How well do first-principles methods describe CoTiO3 (R-3)?

Curie-Weiss temperature. Calculations give 28 K with r²SCAN+U. Experiment gives -15 K (ilmenite, dc susceptibility).

Volume. Calculations give 10.36 Å³/atom with PBE, 10.55 Å³/atom with PBE+U, 10.35 Å³/atom with r²SCAN+U, 10.59 Å³/atom with CHGNet 0.3.0 (machine-learned potential), 10.26 Å³/atom with HSE06, 10.13 Å³/atom with r²SCAN+D4, 10.99 Å³/atom with vdW-DF2, 9.02 Å³/atom with LDA, 9.915 Å³/atom with PBEsol, 10.26 Å³/atom with PBE0, 10.57 Å³/atom with BEEF-vdW, 10.12 Å³/atom with optB86b-vdW, 10.19 Å³/atom with r2SCAN and 10.2 Å³/atom with MS2. Experiment gives 10.31 Å³/atom (diffraction) and 10.27 Å³/atom (diffraction).

Electronic dielectric constant. Calculations give 5.67 with r²SCAN+U with independent particles and r²SCAN+U's gap, on the r²SCAN+U structure, 5.12 with HSE06, 5.29 with B3LYP, 5.18 with r²SCAN+U shifted to the HSE06 gap, 12.9 with BLYP, 6.23 with PBE+U, 11.2 with RPBE, 6.6 with PBEsol+U, 5.28 with HSEsol, 12.3 with revPBE, 5.18 with r²SCAN+U with independent particles and HSE06's gap, on the r²SCAN+U structure, 5.96 with r²SCAN+U with independent particles and G0W0's gap, on the r²SCAN+U structure and 5.08 with PBE0. Experiment gives 5.18 (ilmenite, single crystal, in the basal plane, 300 K, far-infrared reflectivity fit).

Formation energy. Calculations give -2.508 eV/atom with r²SCAN+U, -2.523 eV/atom with r²SCAN+rVV10, -2.359 eV/atom with LDA, -2.56 eV/atom with PBE0, -2.136 eV/atom with PBEsol, -2.079 eV/atom with PBE, -2.542 eV/atom with HSE06, -2.193 eV/atom with vdW-DF-cx, -2.505 eV/atom with r²SCAN+U+rVV10, -2.348 eV/atom with MS2, -2.479 eV/atom with r²SCAN+D3, -2.633 eV/atom with B3LYP, -2.296 eV/atom with rVV10 and -2.475 eV/atom with r2SCAN. In the lab it is -1207.5 kJ/mol, or -2.503 eV/atom (formation enthalpy, trigonal, 298 K).

Band gap. Calculations give 2.47 eV with GW (G0W0@r²SCAN), 0.00 eV with vdW-DF3-opt2, 1.04 eV with r2SCAN, 1.31 eV with r²SCAN+D4, 0.00 eV with PBE, 4.54 eV with PBE0, 4.25 eV with PBEsol with its own U and V, on the r²SCAN+U structure, 0.00 eV with LDA, 1.03 eV with TASK, on the r²SCAN+U structure, 9.18 eV with LC-ωPBE, on the r²SCAN+U structure, 1.51 eV with LAK, on the r²SCAN+U structure, 0.00 eV with BLYP, 1.52 eV with LAK and 3.67 eV with HSE06. In the lab it is 2.25 eV, 2.36 eV (powder, UV-vis absorption), 2.28 eV and 2.2 eV.

Static dielectric constant. Calculations give 19.7 with r²SCAN+U, with HSE06's ε∞, 31.7 with revPBE, 20.2 with r²SCAN+D3, with HSE06's ε∞, 24.3 with PBE+U, 20.1 with r²SCAN+rVV10, with HSE06's ε∞, 32.4 with BLYP, 19.5 with HSEsol, 22.3 with B3LYP, 20.4 with HSE06, 22.8 with PBEsol+U, 20.4 with PBE0, 20.4 with r²SCAN+D4, with HSE06's ε∞, 20.7 with r²SCAN, with HSE06's ε∞ and 31.4 with RPBE. In the lab it is 19.5 (ceramic, at microwave frequency) and 18.96 (powder, 0 K, capacitance at 1 kHz).

Density. Calculations give 4.97 g/cm³ with r²SCAN+U, 4.963 g/cm³ with PBE, 5.01 g/cm³ with HSE06, 5.01 g/cm³ with r²SCAN+U+rVV10, 5.182 g/cm³ with PBEsol, 5.09 g/cm³ with r²SCAN+rVV10 and 5.04 g/cm³ with r2SCAN. In the lab it is 5 g/cm³ (rhombohedral, 298 K), 4.986 g/cm³ (X-ray) and 4.987 g/cm³.

Lattice constant a. Calculations give 4.882 Å with LDA, 5.052 Å with r2SCAN, 5.104 Å with PBE+U, 4.986 Å with PBEsol, 5.103 Å with revPBE, 5.057 Å with PBE0, 5.039 Å with r²SCAN+D3, 5.096 Å with rVV10, 5.119 Å with BLYP, 4.985 Å with AM05, 5.063 Å with PBE, 5.098 Å with LAK, 5.057 Å with HSE06 and 5.025 Å with optB86b-vdW. Experiment gives 5.066 Å (ilmenite type, 298 K, X-ray diffraction).

Longitudinal speed of sound. Calculations give 7.72 km/s with r²SCAN+U. Experiment gives 7.37 km/s (ilmenite structure, polycrystal).

Highest zone-center phonon (calculated without LO-TO splitting). Calculations give 679 cm⁻¹ with r2SCAN, 617 cm⁻¹ with LDA, 715 cm⁻¹ with PBE0, 713 cm⁻¹ with HSE06, 647 cm⁻¹ with PBEsol, 698 cm⁻¹ with B3LYP, 685 cm⁻¹ with r²SCAN+D3, 637 cm⁻¹ with BEEF-vdW, 626 cm⁻¹ with RPBE, 679 cm⁻¹ with PBEsol+U, 624 cm⁻¹ with vdW-DF2, 628 cm⁻¹ with BLYP, 636 cm⁻¹ with PBE and 667 cm⁻¹ with PBE+U. Experiment gives 695 cm⁻¹ (powder, Raman spectroscopy) and 693 cm⁻¹ (ilmenite, single crystal, 300 K, polarized Raman scattering).